Q: What does HSE06 give for MgBi<sub>2</sub>O<sub>6</sub> (No. 162)?
A: The computed smallest direct gap is 2.160 eV.
Measurements on MgBi2O6 (P42/mnm) find an optical gap of 1.61 eV (diffuse reflectance).

Q: What does MACE-MPA-0+D3(BJ) (machine-learned potential) give for Mg<sub>3</sub>Y<sub>2</sub>O<sub>6</sub> (No. 160) (remark: without LO-TO splitting)?
A: The ω<sub>max</sub>(Γ) is 640 cm-1.

Task: estimate the rVV10 result for H3OCl (R3m) (remark: doubtful: two programs disagree under rVV10).
Answer: volume 11.3 Å³ per atom

Task: estimate the r2SCAN+rVV10 result for BiAsSeTe<sub>2</sub> (No. 10).
Answer: formation enthalpy -0.17 eV per atom

Q: What does HSE06 give for Cd8S6SeTe (R3m) (-1% uniaxial strain along [0001])?
A: The computed band-gap energy is 0.60 eV.

Task: estimate the HSE12 result for PdPtTe<sub>2</sub> (No. 12).
Answer: computed band-gap energy 0.00 eV

Task: estimate the r2SCAN result for ordered CsSnBr<sub>2.5</sub>I<sub>0.5</sub> (No. 38).
Answer: electron effective mass m* 0.17 m_e

Q: What does PBEsol give for MgMnCr4Se8 (F-43m)?
A: The largest on-site spin moment is 4.121 Bohr magnetons and the harmonic mean of the directional hole effective masses is 2.611 m_e.

Q: What does r2SCAN give for HgBe<sub>5</sub>S<sub>3</sub>Se<sub>3</sub> (No. 156)?
A: The electron effective mass m* is 0.54 m_e.

Q: What does r2SCAN give for Ba<sub>2</sub>IrO<sub>4</sub> (No. 139) (+2.4% [100]/[001] shear strain)?
A: The frequency of the lowest Γ-point optical mode (negative values denote imaginary frequencies) is 95.68 cm-1.

Task: estimate the CHGNet 0.3.0 (machine-learned potential) result for ordered CdS<sub>0.5</sub>Se<sub>0.5</sub> (No. 141) (+1.5% biaxial strain in (001), no Poisson relaxation).
Answer: ΔE vs. the undeformed cell 3.470 meV atom⁻¹ and mean biaxial stress (tension positive) 1.465 GPa

Task: estimate the HSE06 result for AgCNS (R3m).
Answer: computed band-gap energy 3.41 eV
Experiment gives AgCNS (C2/c) a band gap of 3.4 eV (powder, nanostructure, diffuse reflectance).

Q: What does SevenNet-0 (machine-learned potential) give for MgSbAs (I212121)?
A: The B<sub>0</sub> is 34 GPa.

Q: What does r2SCAN give for Co3Al2Ge2 (Immm) (-1% biaxial strain in the (100) plane) (remark: without LO-TO splitting)?
A: The ω<sub>max</sub>(Γ) is 406 cm-1.

Q: What does PET-MAD-S 1.6 (machine-learned potential) give for Pb<sub>3</sub>Si<sub>3</sub>Ge<sub>2</sub> (No. 25)?
A: The volume is 28.0 Å³ per atom.

Task: estimate the PBEsol result for ordered InP<sub>0.5</sub>As<sub>0.5</sub> (No. 156) ((0001)-plane biaxial strain: +2.4%).
Answer: volume 27.7 Å³ per atom

Q: What does LDA give for Ba4CaTe5 (I4/mmm) (remark: doubtful: it includes the strain energy of another functional's geometry)?
A: The formation enthalpy is -1.72 eV per atom.

Task: estimate the HSEsol result for B33 NiTi (No. 63) (-1.5% biaxial strain in (001), no Poisson relaxation).
Answer: computed band-gap energy 0.00 eV
When unstrained NiTi (phase not stated) is measured, the band gap is 0 eV (metallic, no gap).

Q: What does HSE06 give for RhNi<sub>2</sub>Zn<sub>3</sub> (No. 123)?
A: The volume is 12.4 Å³ per atom.

Task: estimate the r2SCAN+D3(BJ) result for ZnTiF<sub>6</sub> (No. 148).
Answer: volume 12.4 Å³ per atom

Task: estimate the r2SCAN result for wurtzite InAs (P63mc) (-3% biaxial strain in the (0001) plane) (remark: without LO-TO splitting).
Answer: ω<sub>max</sub>(Γ) 225 cm-1
In the lab, InAs (P63mc) shows a highest zone-centre phonon of 217.2 cm⁻¹ (nanostructure, 78 K, Raman scattering).

Q: What does r2SCAN give for ZnNbCu<sub>4</sub> (No. 216) (cell parameters taken from MgNbCu<sub>4</sub>)?
A: The computed band-gap energy is 0.00 eV.

Q: What does r2SCAN give for NaIn<sub>2</sub>Br<sub>3</sub> (No. 71)?
A: The density ρ is 4.136 g/cm3, the mean distance to the closest neighbouring atom is 3.085 Å, the a is 4.329 Å, the lattice constant b is 6.398 Å, the unit cell dimension c is 14.27 Å and the average Br-site bond length (6 nearest neighbors) is 3.219 Å.

Task: estimate the Stillinger-Weber (force field) result for CdZn<sub>2</sub>SeTe<sub>2</sub> (No. 3) (ε_[010] = +2.4%, uniaxial) (remark: doubtful: it relaxed to a cell whose proportions differ from the given one's by over 8%).
Answer: frequency of the lowest Γ-point optical mode (negative values denote imaginary frequencies) -27.73 cm-1

Task: estimate the r2SCAN+D3(BJ) result for ordered Cd<sub>0.2</sub>Hg<sub>0.4</sub>Zn<sub>0.4</sub>O (No. 160).
Answer: volume 14.5 Å³ per atom

Q: What does PET-OMat-S (machine-learned potential) give for Zr<sub>2</sub>InN (No. 194) ((0001)-plane biaxial strain: +1.5%) (remark: without LO-TO splitting)?
A: The ω<sub>max</sub>(Γ) is 476 cm-1.

Task: estimate the PBEsol result for La<sub>2</sub>CuGaAl<sub>6</sub> (No. 99).
Answer: B<sub>0</sub> 82 GPa

Q: What does OFR2 give for ordered Al<sub>0.5</sub>In<sub>0.5</sub>Zr<sub>2</sub>C (No. 187) (cell parameters taken from MgZr<sub>4</sub>InC<sub>2</sub>)?
A: The near-Fermi-level density of states (DOS, window half-width ≈ 0.2 eV) is 0.309 states/eV per atom.

Task: estimate the OFR2 result for CaPtP (P-6m2).
Answer: near-Fermi-level density of states (DOS, window half-width ≈ 0.2 eV) 0.417 states/eV per atom and mean magnitude of the group velocity on the Fermi surface 6.574 10⁵ m/s

Task: estimate the PET-OMAD-S (machine-learned potential) result for ordered Ba<sub>0.5</sub>Ca<sub>0.5</sub>AuAs<sub>0.5</sub>P<sub>0.5</sub> (No. 12).
Answer: formation enthalpy -0.91 eV per atom

Task: estimate the DD-r2SCANH result for hexagonal La<sub>2</sub>O<sub>3</sub>.
Answer: computed band-gap energy 5.97 eV
When La2O3 (P-3m1) is measured, the band gap is 5.5 eV.

Q: What does revTPSS give for Hf<sub>3</sub>MnO (No. 221)?
A: The magnetization M is 0.53 μ_B/atom.